PBEsol predicts that SnFe3 (Pm-3m) has an E_f of 0.1 eV atom⁻¹.
evGW0@r²SCAN gives TaF3Br (C2/m) a calculated min. direct gap of 4.851 eV.
vdW-DF-C09 predicts that TaCrIrNi (Pmmm) (remark: doubtful: it includes the strain energy of another functional's geometry) has an E_f of -0.3 eV atom⁻¹.
TPSS predicts that L12 TiIr3 (at 6 GPa) has a volume per atom of 14 Å^3/atom. In the lab, TiIr3 (Pm-3m) at ambient pressure shows a volume of 14.36 Å³/atom (diffraction).
rev-vdW-DF2 gives Ti2MoSe2Te4 (P3m1) an E_f of -0.5 eV atom⁻¹.
PBEsol gives CdHgS2 (Pna21) a volume per atom of 25 Å^3/atom.
Hartree-Fock gives titanite-type CaGe2O5 (C2/c) (at 16 GPa) a reflectance (589 nm) of 4.332 %, a refractive index at 589 nm of 1.526, a 589 nm extinction coefficient of 0.000, a refractive index at 193 nm of 1.558 and a 193 nm extinction coefficient of 0.000.
MACE-MPA-0 (machine-learned potential) predicts that Hf3Bi2Sb (Cmcm) (remark: without LO-TO splitting) has a highest-frequency Γ mode without LO–TO splitting of 128 cm⁻¹.
r²SCAN predicts that D019 MoCo3 (P63/mmc) (+0.5% biaxial strain in the (0001) plane) has a calculated band gap of 0.0 eV.
r²SCAN gives Au6InSn (Cmmm) a volume per atom of 19 Å^3/atom.
HSE06 predicts that Hg2CdSeTe2 (P3m1) has a volume per atom of 33 Å^3/atom.
r²SCAN predicts that CdGa3 (Cmmm) (+2% uniaxial strain along [010], other dimensions held) (remark: doubtful) has an average vF of 12.22 10⁵ m/s and a total energy per atom referenced to zero strain of 1.785 meV per atom.
mTASK gives Sr2ScAuO6 (Fm-3m) (at 3 GPa) (remark: doubtful) an electron band mass of 0.46 m₀.
TPSS gives hcp Mg (P63/mmc) (+2% biaxial strain in the (0001) plane) (remark: doubtful: the k-mesh, or the interpolation on it, may be too coarse) a total energy per atom referenced to zero strain of 3.805 meV per atom and an average in-plane stress (tensile positive) of 1.528 GPa.
vdW-DF2 predicts that SnV2S5Te (P3m1) (+1% biaxial strain in the (0001) plane) has a magnetic moment per atom of 0.2 μ_B/atom.
r²SCAN+D3(BJ) predicts that SnSSe (Pm) has an E_f of -0.5 eV atom⁻¹.